| Compound | Symmetry | expt. | Functional | Result |
|---|---|---|---|---|
| ReFe15 | #221 | - | r²SCAN | formation energy from the elements 0.03 eV/atom |
| Sr2P2Se6 | #14 | - | HSE | formation energy from the elements -1.09 eV/atom |
| MnFe3Al4 | P4/mmm | - | r²SCAN | largest site-resolved magnetic moment 2.98 μ_B; saturation magnetization 0.06 T; abs(P(E_F)) 14 %; FM stabilisation energy against the most favourable competing order -78 meV per magnetic atom |
| LuBi(BO3)2 | R-3 | - | r²SCAN | formation energy from the elements -2.65 eV/atom |
| Th2NbB6C3(11-21) surface | #191 | - | GGA-PBEsol | E_surf 2.10 J m-2 |
| KBr | #221 | KBr (Fm-3m): cohesive energy 142 kcal/mol (six-coordinate structure) | diffusion Monte Carlo on cohesion (with LDA's fixed nodes) | E_coh (DMC) 3.15 eV/atom |
| MnPd2 | #62 | - | r²SCAN | shear modulus 61 GPa; E-modulus 161 GPa |
| ordered Ga0.5Al0.5Sb | #122 | - | r2SCAN+rVV10 | bulk modulus B 57 GPa |
| Cu2MgO3 | Pmmn | - | r²SCAN | volumetric mass density 5.57 g cm⁻³; energy relative to competing phases 34 meV/atom; E_coh 4.47 eV/atom |
| GeV4Te4S4 | #216 | - | r²SCAN | energy by which the lowest altermagnetic ordering is favored over its best non-AM competitor -5.0 meV per magnetic atom |
| CaAl2O4 | #11 | CaAl2O4 (P21/c): volume 12.73 Å³/atom (diffraction) | AFQMC on the volume (with the RPA's size correction) | B_0 (AFQMC) 169.2 GPa; AFQMC equilibrium volume 10.40 Å^3/atom; auxiliary-field quantum Monte Carlo correction to the volume 0.7 % |
| Mn2Co3Si | #164 | - | r²SCAN | bulk modulus B 227 GPa |